First-principles data

compound, symmetry, case, functional, result, observed
rock salt scandium monosulfide, Fm-3m, at a pressure of 2.5 GPa, PBEsol, lattice parameter a 5.108 Å; mass per unit volume 3.838 g/cc; average nearest-neighbour interatomic distance 2.554 Å; shortest center-to-vertex distance in the S coordination polyhedron 2.554 Å; longest center-to-vertex distance in the S coordination polyhedron 2.554 Å; dilatation ΔV/V -2.131 %, "ScS (Fm-3m) at ambient pressure: a = 5.166 Å (diffraction); ScS (NaCl type, Fm-3m) at ambient pressure: density 3.66 g/cm³ (298 K)"
silicon carbide, P3m1, [1-100] axis strained uniaxially by -2%, PBEsol, lattice parameter a 3.041 Å; cell length c 7.849 Å; mass per unit volume 3.140 g/cc; average nearest-neighbour interatomic distance 1.785 Å; shortest center-to-vertex distance in the Si coordination polyhedron 1.872 Å; longest center-to-vertex distance in the Si coordination polyhedron 1.896 Å, "unstrained SiC (2H wurtzite, P63mc): density 3.2 g/cm³ (single crystal, X-ray density, X-ray diffraction)"
Al2As2InP, I-4m2, (001) plane strained biaxially by -0.75%, PBEsol, lattice parameter a 4.031 Å; cell length c 17.34 Å; mass per unit volume 4.122 g/cc; average nearest-neighbour interatomic distance 2.451 Å; shortest center-to-vertex distance in the Al coordination polyhedron 2.405 Å; longest center-to-vertex distance in the Al coordination polyhedron 2.448 Å, -
wurtzite cadmium sulfide, -, (0001) plane strained biaxially by +0.5%, PBEsol, lattice parameter a 4.150 Å; cell length c 6.689 Å; mass per unit volume 4.808 g/cc; average nearest-neighbour interatomic distance 2.530 Å; shortest center-to-vertex distance in the Cd coordination polyhedron 2.530 Å; longest center-to-vertex distance in the Cd coordination polyhedron 2.533 Å, "unstrained CdS (P63mc): density 4.82 g/cm³ (300 K); unstrained CdS (hexagonal, P63mc): a = 4.137, c = 6.716 Å"
purple plague (AuAl2), -, -, PBEsol, lattice parameter a 6.002 Å; mass per unit volume 7.709 g/cc; average nearest-neighbour interatomic distance 2.599 Å; average distance from Al to its 4 nearest neighbors 2.599 Å, "a = 6.01 Å (fluorite type), density 7.71 g/cm³ (fcc, X-ray density from lattice constant)"
BGaP2, P-4m2, (001) plane strained biaxially by +3%, PBEsol, lattice parameter a 3.577 Å; cell length c 5.034 Å; mass per unit volume 3.674 g/cc; average nearest-neighbour interatomic distance 2.135 Å; shortest center-to-vertex distance in the B coordination polyhedron 2.078 Å; longest center-to-vertex distance in the B coordination polyhedron 2.078 Å, -
lanthanum hexaboride, Pm-3m, -, PBEsol, lattice parameter a 4.130 Å; mass per unit volume 4.803 g/cc; average nearest-neighbour interatomic distance 1.847 Å; shortest center-to-vertex distance in the La coordination polyhedron 3.034 Å; longest center-to-vertex distance in the La coordination polyhedron 3.034 Å, "a = 4.153 Å (cubic, CsCl type), density 4.71 g/cm³ (cubic)"
intermetallic CaHg, R-3m, -, PBEsol, lattice parameter a 5.267 Å; cell length c 6.445 Å; mass per unit volume 7.742 g/cc; average nearest-neighbour interatomic distance 3.223 Å; average distance from Hg to its 8 nearest neighbors 3.225 Å, -
LuAuGe, P63mc, +1.5% biaxial strain in the (0001) plane, PBEsol, lattice parameter a 4.447 Å; cell length c 6.944 Å; mass per unit volume 12.42 g/cc; average nearest-neighbour interatomic distance 2.736 Å; shortest center-to-vertex distance in the Au coordination polyhedron 2.647 Å; longest center-to-vertex distance in the Au coordination polyhedron 2.915 Å, "unstrained LuAuGe (P63mc): a = 4.378, c = 7.114 Å (X-ray diffraction)"
RbYS2 (rubidium yttrium sulfide), R-3m, (0001) plane strained biaxially by +0.8%, PBEsol, lattice parameter a 4.050 Å; cell length c 22.55 Å; mass per unit volume 3.708 g/cc; average nearest-neighbour interatomic distance 2.885 Å; shortest center-to-vertex distance in the S coordination polyhedron 2.752 Å; longest center-to-vertex distance in the S coordination polyhedron 2.752 Å, unstrained RbYS2 (R-3m): a = 4.044 Å (X-ray diffraction)
NaTiS2, R-3m, -, PBEsol, lattice parameter a 3.475 Å; cell length c 20.10 Å; mass per unit volume 3.200 g/cc; average nearest-neighbour interatomic distance 2.540 Å, "a = 3.469, c = 20.58 Å (diffraction)"
rock-salt SnTe, Fm-3m, -, PBEsol, lattice parameter a 6.280 Å; mass per unit volume 6.606 g/cc; average nearest-neighbour interatomic distance 3.140 Å; average distance from Sn to its 6 nearest neighbors 3.140 Å, "a = 6.313 Å (300 K), density 6.445 g/cm³ (β, cubic)"
ordered CdS0.5Te0.5, P-4m2, -, PBEsol, lattice parameter a 4.370 Å; cell length c 6.141 Å; mass per unit volume 5.446 g/cc; average nearest-neighbour interatomic distance 2.621 Å, -
Al2PSb, P-4m2, at 4 GPa, PBEsol, lattice parameter a 4.036 Å; cell length c 5.718 Å; mass per unit volume 3.685 g/cc; average nearest-neighbour interatomic distance 2.428 Å; shortest center-to-vertex distance in the Al coordination polyhedron 2.379 Å; longest center-to-vertex distance in the Al coordination polyhedron 2.575 Å, -
fluorite cadmium fluoride, -, at a pressure of 5 GPa, PBEsol, lattice parameter a 5.322 Å; mass per unit volume 6.626 g/cc; average nearest-neighbour interatomic distance 2.305 Å; shortest center-to-vertex distance in the Cd coordination polyhedron 2.305 Å; longest center-to-vertex distance in the Cd coordination polyhedron 2.305 Å; dilatation ΔV/V -4.048 %, "CdF2 (Fm-3m) at ambient pressure: density 6.33 g/cm³ (298 K); CdF2 (cubic, Fm-3m) at ambient pressure: a = 5.388 Å"
antifluorite potassium sulfide, -, [111] axis strained uniaxially by +3%, PBEsol, lattice parameter a 7.375 Å; mass per unit volume 1.827 g/cc; average nearest-neighbour interatomic distance 3.174 Å; shortest center-to-vertex distance in the K coordination polyhedron 3.174 Å; longest center-to-vertex distance in the K coordination polyhedron 3.253 Å; mean strain normal to the load axis -0.882 %, "unstrained K2S (fluorite, Fm-3m): a = 7.39 Å (X-ray diffraction), density 1.8 g/cm³ (X-ray)"
ZrTa2C3 (zirconium tantalum carbide), I4/mmm, -, PBEsol, lattice parameter a 3.190 Å; cell length c 13.51 Å; mass per unit volume 11.82 g/cc; average nearest-neighbour interatomic distance 2.226 Å, -
CuPt-ordered InP0.5As0.5, R3m, -, PBEsol, lattice parameter a 4.230 Å; cell length c 20.74 Å; mass per unit volume 5.202 g/cc; average nearest-neighbour interatomic distance 2.570 Å, -
L12 scandium trialuminide, -, at a pressure of 2.5 GPa, PBEsol, lattice parameter a 4.037 Å; mass per unit volume 3.178 g/cc; average nearest-neighbour interatomic distance 2.854 Å; shortest center-to-vertex distance in the Sc coordination polyhedron 2.854 Å; longest center-to-vertex distance in the Sc coordination polyhedron 2.854 Å; dilatation ΔV/V -2.565 %, "ScAl3 (L12 ordered cubic, Pm-3m) at ambient pressure: a = 4.103 Å (300 K); ScAl3 (Pm-3m) at ambient pressure: density 3.032 g/cm³ (X-ray density)"
α-tungsten, -, -, PBEsol, lattice parameter a 3.156 Å; mass per unit volume 19.41 g/cc; average nearest-neighbour interatomic distance 2.734 Å; average distance from W to its 8 nearest neighbors 2.734 Å, "a = 3.16 Å (powder, Debye-Scherrer X-ray diffraction), density 19.3 g/cm³ (bcc, wire)"
cubic cesium silver bismuth chloride, -, -, r2SCAN, lattice parameter a 10.80 Å; mass per unit volume 4.189 g/cc; average nearest-neighbour interatomic distance 2.921 Å, "a = 10.793 Å (cubic double perovskite, single crystal, 298 K, single-crystal X-ray diffraction)"
zinc silicon nitride, P3m1, -, PBEsol, lattice parameter a 3.041 Å; cell length c 5.206 Å; mass per unit volume 4.839 g/cc; average nearest-neighbour interatomic distance 1.779 Å; shortest center-to-vertex distance in the N coordination polyhedron 1.653 Å; longest center-to-vertex distance in the N coordination polyhedron 2.080 Å, -
fcc titanium, -, (111) plane strained biaxially by +1.6%, PBEsol, lattice parameter a 4.084 Å; mass per unit volume 4.671 g/cc; average nearest-neighbour interatomic distance 2.860 Å; shortest center-to-vertex distance in the Ti coordination polyhedron 2.860 Å; longest center-to-vertex distance in the Ti coordination polyhedron 2.915 Å; (111) out-of-plane strain -1.252 %, "Ti (fcc, Fm-3m): a = 4.116 Å (film, nanostructure, nanocrystalline, ECR plasma sputtered on NaCl, X-ray and electron diffraction); unstrained Ti (P63/mmc): density 4.5 g/cm³ (wire)"
YCo3B2 (yttrium cobalt boride), P6/mmm, -, PBEsol, lattice parameter a 4.944 Å; cell length c 2.981 Å; mass per unit volume 7.563 g/cc; average nearest-neighbour interatomic distance 2.195 Å; average distance from Y to its 20 nearest neighbors 2.886 Å, "a = 5.02, c = 3.027 Å (polycrystal, X-ray diffraction)"